{"compound": "CsMnInCl6", "space_group": "P312", "system": "(11-20) surface, 6.5 Å film", "method": "r2SCAN+rVV10", "net magnetic moment [μB/atom]": 0.56}
{"compound": "1T-VS₂", "method": "revTPSS", "net magnetic moment [μB/atom]": 0.26}
{"compound": "Pd₈Fe₂Sb(100) slab", "space_group": "C2/m", "system": "film 6.7 angstroms in thickness", "method": "DFT (PBEsol)", "net magnetic moment [μB/atom]": 0.78}
{"compound": "Ni₆Fe₅Ge", "system": "film, in (001) orientation,, film thickness ~10 Å, plane indexed on the ordered lattice, Co replacing the outermost Fe atoms", "method": "DFT (PBEsol)", "net magnetic moment [μB/atom]": 1.18}
{"compound": "Fe7Co2", "space_group": "P-3m1", "system": "(0001) surface, 14.6 Å film", "method": "HSE06 hybrid DFT", "remark": "doubtful: the cells may be in different spin or electronic states, so their differences needn't come from the stated change", "net magnetic moment [μB/atom]": 2.66}
{"compound": "Os₂ErSi₂", "space_group": "I4/mmm", "method": "DFT (PBEsol)", "net magnetic moment [μB/atom]": 0.53}
{"compound": "AgCo₅Ti₄(101) slab", "space_group": "P4/mmm", "system": "film 11.7 angstroms in thickness", "method": "r2SCAN meta-GGA", "remark": "doubtful", "net magnetic moment [μB/atom]": 0.37}
{"compound": "Ni₇Co₂Fe₃(001) slab", "space_group": "C2", "system": "film 12.1 angstroms in thickness", "method": "r2SCAN meta-GGA", "net magnetic moment [μB/atom]": 1.42}
{"compound": "L12 Pt₃Mn", "method": "HSE12s", "net magnetic moment [μB/atom]": 1.32, "observed": "net moment 1.01 μB/atom (give or take 0.08, on a bulk sample)"}
{"compound": "Al₂VTi(100) slab", "space_group": "I4/mmm", "system": "film 5.8 angstroms in thickness", "method": "r2SCAN+D3(BJ)-ATM", "remark": "doubtful", "net magnetic moment [μB/atom]": 0.10}
{"compound": "B19 TiAu", "space_group": "Pmma", "system": "(100) surface, 13.8 Å film", "method": "DFT (PBEsol)", "net magnetic moment [μB/atom]": 0.33}
{"compound": "Ni₂PdPtFe₂(101) slab", "space_group": "P4/mmm", "system": "film 7.7 angstroms in thickness", "method": "DFT (PBEsol)", "net magnetic moment [μB/atom]": 1.31}